When Ge3C (P-6m2, hexagonal) is calculated with PET-OMat-S (machine-learned potential), the elastic modulus C44 is 38.09 GPa, the Poisson's ratio νH in the Hill approximation is 0.222, the speed of sound (longitudinal, polycrystalline) is 4.699 km/s, the aggregate shear-wave velocity VS is 2.811 km/s and the θD^el is 352.4 K.
When an aluminum dopant on a germanium site in GeSb2Se4 (R3m, rhombohedral) (1 in 4) is calculated with LDA, the theoretical E_gap (HOMO-LUMO) is 0.000 eV.
When InGaAl10As12 (Amm2) is calculated with r2SCAN+rVV10 (remark: doubtful: it includes the strain energy of another functional's geometry), the alloy formation enthalpy from the Pmm2 parent compounds GaAl5As6 and InAl5As6 is 0.736 meV per atom.
When the (11-20) In2AlPAs2 surface (P3m1, trigonal) (8.4 Å film) is calculated with HSEsol, the ionization energy is 5.65 eV.
We ran LDA on the (010) surface of VCrH (Cm) (7.2 Å film) (remark: doubtful) and found that its average DOS within approximately ±0.2 eV of the Fermi level is 0.807 states/eV per atom.
We ran AM05 on SnSi4C3Ge2 (Cm, monoclinic) and found that its average DOS within approximately ±0.4 eV of the Fermi level is 0.165 states/eV per atom.
When the (110) L10 NiFe surface (P4/mmm, tetragonal) (7.1 Å film) is calculated with PBE, the magnetic moment per atom is 1.69 μB/atom.
When an isolated sheet of ordered Sn0.5Ge0.5S2 (P2/m, monoclinic) (2 layers) is calculated with PBE+D3(BJ), the effective mass of electrons is 0.40 m₀.
When the (11-20) CoFe surface (P-6m2, hexagonal) (7.5 Å film) is calculated with PET-OMat-S (machine-learned potential) (remark: not the ground state), the γ_surf is 2.23 J/m^2.
When the (11-20) thallium bismuth sulfide surface (R-3m, rhombohedral) (8.2 Å film) is calculated with PBE, the electron affinity (EA) is 3.22 eV.
When a neutral N interstitial in NbW2CN2 (C2) (24-atom cell) is calculated with optB88-vdW, the average DOS within approximately ±0.4 eV of the Fermi level is 0.270 states/eV per atom.
We ran PBEsol on the (010) monoclinic LiYO2 surface (P2_1/c, monoclinic) (12.2 Å film) and found that its electron affinity (EA) is 1.54 eV.
We ran r2SCAN+D3(BJ) on a bismuth dopant on a tellurium site in PtSTe (P-3m1, trigonal) (1 in 8) and found that its ΔE_sub is 0.18 eV.
When ordered Ge0.8Si0.2 (C2/m, monoclinic) is calculated with HSE06@PBE, the theoretical lowest direct bandgap is 0.846 eV. As measured, Ge0.8Si0.2 (hexagonal (lonsdaleite, 2H) random alloy, P63/mmc) has a band gap of 0.57 eV (nanostructure, 4 K, photoluminescence).
When yttrium niobate (P2/c, monoclinic) is calculated with PBEsol, the hole effective mass mh* harmonically averaged over directions is 1.721 m₀, the G_Hill is 69.88 GPa, the Hill-averaged Young's modulus is 183.1 GPa, the Poisson's ratio νH in the Hill approximation is 0.310 and the speed of sound (longitudinal, polycrystalline) is 6.697 km/s.
When the neutral tellurium self-interstitial in BeHgZn2Te4 (Pm, monoclinic) (32-atom cell, from the pure elements) is calculated with PET-OMat-S (machine-learned potential), the ΔEf is 1.34 eV.
We ran PBEsol on a (010) film of PtSi (about 7 Å thick, with Co for the outermost Pt) and found that its magnetic moment per atom is 0.04 μB/atom.
When the (110) RuCoPtNi surface (P4mm, tetragonal) (3.7 Å film) is calculated with r2SCAN (remark: doubtful), the WF is 5.00 eV.
When a (001)-oriented slab of silver(I) chloride (about 11 Å thick) is calculated with HSE06, the theoretical lowest direct bandgap is 3.836 eV.
When a neutral vacancy on the palladium sublattice in LaPd2Ge2 (I4/mmm, tetragonal) (25-atom cell) is calculated with r2SCAN, the average outward breathing displacement of the defect's nearest neighbours is -0.049 Å and the maximum change in position of a host atom is 0.068 Å.
When the (10-10) InGa2Al3Sb6 surface (P31m, trigonal) (13.3 Å film) is calculated with PBE, the electron affinity (EA) is 4.01 eV.
When the (010) In2GaAl2As5 surface (Cm, monoclinic) (4.1 Å film) is calculated with PBEsol, the theoretical lowest direct bandgap is 1.766 eV.
We ran HSE06@PBE on hafnium dioxide (Pbca, orthorhombic) and found that its theoretical lowest direct bandgap is 5.838 eV. As measured, HfO2 (phase not stated) has a smallest direct gap of 5.9 eV.
We ran HSE03 on indium vanadate-III and found that its theoretical E_gap is 4.40 eV.
When Al3InGa2P3As3 (Cm, monoclinic) is calculated with PBEsol, the lattice parameter a is 6.896 Å, the length of lattice vector b is 11.95 Å and the lattice parameter c is 6.883 Å.
When a neutral vacancy on the oxygen sublattice in alpha-quartz silicon dioxide (27-atom cell, O-rich) is calculated with LDA (remark: doubtful: it includes the strain energy of another functional's geometry), the ΔEf is 5.78 eV.
When the (010) surface of Ge2SSe (Cm) (7.7 Å film) is calculated with PBEsol, the electron affinity (EA) is 4.13 eV.
When the (010) VCoSi surface (Pnma, orthorhombic) (8.8 Å film) is calculated with PBEsol, the average DOS within approximately ±0.2 eV of the Fermi level is 1.199 states/eV per atom.
We ran LDA on a gallium dopant on a lead site in orthorhombic lead monoxide (1 in 16) (remark: doubtful: it includes the strain energy of another functional's geometry) and found that its ΔE_sub is 0.27 eV.
When the (110) rutile germanium oxide surface (P4_2/mnm, tetragonal) (12.7 Å film) is calculated with PBE, the theoretical lowest direct bandgap is 1.320 eV. In experiments on bulk GeO2 (rutile, P42/mnm), the optical gap is 5.35 eV (direct-allowed transition).
We ran PBEsol on Y substituting for Zr in HfZrO4 (I41/a) (1 in 4) (remark: doubtful) and found that its net spin magnetic moment per cell is 0.339 μ_B and its maximum atom-resolved spin moment is 0.048 μ_B.
When the (11-20) surface of TlInP2 (R3m) (10.7 Å film) is calculated with PBE+D3(BJ), the theoretical lowest direct bandgap is 0.547 eV.